## L12 AuCu3 (space group Pm-3m), neutral Cu vacancy, 32-atom cell, Au-rich
SCAN results
remark: doubtful: it includes the strain energy of another functional's geometry
formation enthalpy: 0.9 eV

## SnSi2Ge3 (space group Imm2, no. 44)
PET-OMAD-S (machine-learned potential) results
bulk modulus: 66 GPa

## Si3Ge2Sn (space group P3m1, no. 156), +1% biaxial strain in the (0001) plane, indexed on the ordered cell
HSE06 results
calculated largest gap near EF: 0.724 eV
calculated HOMO-LUMO energy gap ΔEHL: 0.724 eV

## LaY2LuO6 (space group P3m1, no. 156), neutral oxygen vacancy defect (Vac_{O}) (next to 3 La, 6 O and 3 Y), 30-atom cell, chemical potentials of the pure elements
SevenNet-l3i5 (machine-learned potential) results
formation enthalpy: 6.9 eV

## Y2Sc2AlGaN6 (space group C2, no. 5)
vdW-DF-C09 results
remark: doubtful: it includes the strain energy of another functional's geometry
energy relative to the composition-weighted average of YScAlN3 and YScGaN3 in their Imm2 forms: -3.000 meV/atom

## orthorhombic germanium(II) sulfide (space group Pnma, no. 62), 2D sheet, number of layers: 1
r2SCAN results
electron affinity χ: 3.2 eV
experimental value: GeS (Pnma): electron affinity 4.11 eV (photoemission ionisation energy minus band gap)

## Hf2ZrSe6 (space group P-3m1, no. 164), substitutional sulfur impurity at the selenium site (S_{Se}) (site 2 of 3), 1 of 24 replaced
PET-OMat-S (machine-learned potential) results
remark: doubtful: it includes the strain energy of another functional's geometry
substitutional energy: -0.3 eV

## Bi2Sb4Se3Te6 (space group C2/m, no. 12), 2D sheet, number of layers: 1
r2SCAN+D4 results
ionization potential: 5.2 eV

## LiGaGe (space group P63mc)
SCAN results
remark: doubtful: it includes the strain energy of another functional's geometry
enthalpy of formation: -0.3 eV atom⁻¹

## BaTe (barium monotelluride), (110) surface slab, ~10 Å thick, outermost Ba replaced by Pb
revTPSS results
electron affinity χ: 4.4 eV

## BN (boron nitride) (space group P-6m2, no. 187), 2D sheet, 2-layer stack
rev-vdW-DF2 results
harmonic mean of the directional hole effective masses: 1.313 mₑ

## Al2PAs (space group Pmn2_1, no. 31)
rSCAN results
remark: doubtful
CBM effective mass: 0.32 mₑ

## Mg2CdZn2O5 (space group R3m, no. 160)
MACE-MPA-0 (machine-learned potential) results
bulk modulus: 106 GPa

## SrTiO3 (strontium titanium trioxide) (space group P4/mmm, no. 123), neutral oxygen vacancy defect (Vac_{O}) (site 1 of 2), biaxial ε∥ = +1.5% on (001), 30 atoms/cell
PBEsol+U results
remark: doubtful
net spin magnetisation per cell: 1.969 Bohr magnetons

## MnFeNi4Pt2 (space group I4/mmm, no. 139)
PBEsol results
enthalpy of formation: -0.2 eV atom⁻¹

## Nb2CSb MAX phase (space group P63/mmc), (11-20) surface, 5.0 Å film
PBEsol results
surface energy: 2.1 J/m^2

## PtNiSi2 (space group Pmn21), (100) surface, 5.2 Å film
PBEsol results
E_vac − EF: 4.8 eV

## HfTiN2Cl2 (space group P2_1/m, no. 11)
PBE+D3(BJ) results
average layer spacing d_avg: 7.910 Å

## Pd2SnGe (space group Pmn21), (100) surface, 3.6 Å film
PET-MAD-S 1.6 (machine-learned potential) results
surface energy: 0.9 J/m^2

## InAl3 (space group Pmmm, no. 47), (110) surface plane, 7.2 Å thick layer
LDA results
remark: doubtful
density of electronic states g(E) within roughly 0.2 eV on either side of the Fermi level: 0.493 states/eV per atom

## CoB (cobalt monoboride), (010) surface slab, approximately 11 Å thick
PBEsol results
density of electronic states g(E) within roughly 0.2 eV on either side of the Fermi level: 0.527 states/eV per atom

## AlSb (aluminium antimonide), (110) surface plane, 11.0 Å thick layer
SCAN results
remark: doubtful: it includes the strain energy of another functional's geometry
surface energy: 0.7 J/m^2

## GaAs (gallium monoarsenide), (110) surface plane, 12.2 Å thick layer
SCAN results
ionization potential: 5.1 eV
experimental value: ionisation energy 5.47 eV ((110) face, 300 K, photoelectric threshold)

## PdAu2, (001) surface slab, approximately 12 Å thick
PBE results
E_vac − EF: 5.1 eV

## YBi2SbS6 (space group Cm, no. 8), 2D sheet, 2-layer stack
vdW-DF-C09 results
remark: doubtful
electron affinity χ: 4.9 eV

## Al4PAs2Sb (space group R3m, no. 160), substitutional silicon impurity at the antimony site (Si_{Sb}), 1 of 4 replaced
PBEsol results
substitutional energy: 0.5 eV

## KZnBi (space group P4/nmm), (100) surface, 4.7 Å film
rSCAN results
remark: doubtful: so small a gap may close between the k-points
calculated band gap: 0.1 eV

## RuNiSi2 (space group P4/mmm, no. 123)
PET-OMat-S (machine-learned potential) results
G_VRH: 65.85 GPa
Hill Young's modulus EH: 178.7 GPa
c11: 298.6 GPa
c12: 141.9 GPa
c13: 173.9 GPa
c33: 302.3 GPa

## Ru (elemental ruthenium), (10-10) surface plane, 9.3 Å thick layer
SevenNet-l3i5 (machine-learned potential) results
surface energy: 2.8 J/m^2

## CeZrO2S2 (space group R3m, no. 160), 2D sheet, number of layers: 1
SevenNet-l3i5+D3(BJ) (machine-learned potential) results
cleaving energy: 0.3 J/m^2

## trirutile magnesium antimonate, (100) surface plane, 9.5 Å thick layer
r2SCAN results
surface energy: 1.5 J/m^2

## KCaCO3F (space group P-6m2, no. 187)
LDA results
calculated band gap: 4.1 eV